Task: estimate the r2SCAN result for SrMgC2O6 (R-3) (+1% biaxial strain in the (0001) plane).
Answer: strain-induced change in total energy 1.390 meV atom⁻¹ and average of the two in-plane principal stresses (tension taken as positive) 1.937 GPa

Q: What does r2SCAN give for MgZrZn<sub>2</sub> (P4/mmm)?
A: The length of lattice vector a is 3.135 Å, the cell parameter along the c axis is 7.197 Å, the volumetric mass density is 5.782 g cm⁻³ and the mean nearest-neighbour distance is 2.830 Å.

Q: What does r2SCAN give for KLaSe2 (R-3m) (on the lattice of KSmSe2)?
A: The computed E<sub>gap</sub> is 2.52 eV.

Task: estimate the GW (G0W0@r²SCAN) result for cubic Hf3N4 (I-43d) (+3% uniaxial strain along [110]).
Answer: computed minimum direct energy gap 1.611 eV
Measurements on unstrained Hf3N4 (I-43d) find a band gap of 1.8 eV (at an unstated temperature, by x-ray absorption and emission).